Computed values

Task: estimate the PBEsol result for BrMgNbP (Pmm2, No. 25).
Answer: theoretical band gap 0.00 eV

Q: What does HSE06@PBE give for MoSSe (P-6m2) (at 1 GPa)?
A: The theoretical band gap is 1.14 eV.
When MoSSe (P3m1) is measured, the optical gap is 1.68 eV (film, 1 layer, photoluminescence).